Compound  Symmetry  Functional  Average volume per atom [Å³/atom]  expt.
AgBiSnS3  Pmn21  r2SCAN  27.5  -
cubic YPd₂Cd  Fm-3m, no. 225  PBEsol  18.5  -
Tl2Mo3Te3  P-6m2  r²SCAN+rVV10  27.4  -
tetragonal BaY₂PdO₅  P4/mbm, no. 127  r2SCAN  13.9  volume = 13.78 Å³/atom (diffraction)
orthorhombic CsTi₂Cu₂As₄  C222, no. 21  r2SCAN  28.8  -
monoclinic Mg₅InGa  C2/m, no. 12  r2SCAN  21.5  -
rhombohedral Pt₃CuAl₈  R-3m, no. 166  LDA  16.4  -
monoclinic LiAl₂Se₃I  Cm, no. 8  r²SCAN+rVV10  26.1  -
hexagonal Ba₂BeSi₃  P-6m2, no. 187  r2SCAN  24.7  -
monoclinic NaSnIBr₂  Cc, no. 9  r²SCAN+rVV10  35.1  -
monoclinic MnSbSe₂I  C2/m, no. 12  r²SCAN+rVV10  27.0  volume = 27.15 Å³/atom (153 K, diffraction)
cubic Y₂PdAg  Fm-3m, no. 225  PBEsol  21.8  -